DFT results

With PBE0@PBE, we obtain for a 2D sheet of MoSSe a calculated band gap Eg of 2.93 eV.
Calculations on ordered In₀.₅Ga₁.₅O₃ in R3, no. 146 (ε_biax = +1% in the (0001) plane) with HSE06@PBE yield a calculated band gap Eg of 3.89 eV. Measurements on In0.5Ga1.5O3 (alloy, monoclinic beta-Ga2O3 type (dominant), C2/m) find a band gap of 4.55 eV (film).
Calculations on Ca₄Ga₂Mn₂O₁₁ in P4/mmm, no. 123 with r2SCAN meta-GGA (remark: not the ground state; doubtful: the gap is so narrow that the bands may be crossed or inverted) yield a calculated band gap Eg of 0.14 eV.
Calculations on ordered GaTe₀.₅Se₀.₅ in P3m1, no. 156 (+0.8% uniaxial deformation along [11-20]) with PBE+D3(BJ) yield a calculated band gap Eg of 0.15 eV. Measurements on GaTe0.5Se0.5 (alloy, monoclinic, C2/m) find a band gap of 1.8 eV (nanostructure, photoluminescence).
Calculations on TiVFe2 in P4/mmm (+2% biaxial strain in the (001) plane, other dimensions held) with DFT (PBEsol) yield a calculated band gap Eg of 0.00 eV.
Calculations on Ag4PdNiSn2 in Pm (-1% biaxial strain in the (001) plane) with PBE+rVV10L yield a calculated band gap Eg of 0.00 eV.
With rev-vdW-DF2, we obtain for GeScSbTe₄ in R3m, no. 160 ((0001) in-plane biaxial strain of +1.6%, no out-of-plane cell relaxation) a calculated band gap Eg of 0.00 eV.
With r2SCAN meta-GGA, we obtain for H2NbBiO6 in R-3 a calculated band gap Eg of 1.24 eV.
Calculations on baddeleyite-type HfO₂ with r2SCAN meta-GGA yield a calculated band gap Eg of 4.29 eV. Measurements on HfO2 (P21/c) find a band gap of 6.0 eV (monoclinic, approximate).
With DFT (PBE), we obtain for Nb₄CP₃ in Pmmm, no. 47 (under 20 GPa pressure) a calculated band gap Eg of 0.00 eV.
Calculations on ordered Ge₀.₁₂₅Si₀.₈₇₅ in Amm2, no. 38 with DFT (PBEsol) yield a calculated band gap Eg of 0.37 eV.
Calculations on ordered AlTe₀.₂₅Se₀.₂₅S₀.₅ in Pm, no. 6 with DFT-LDA yield a calculated band gap Eg of 1.50 eV.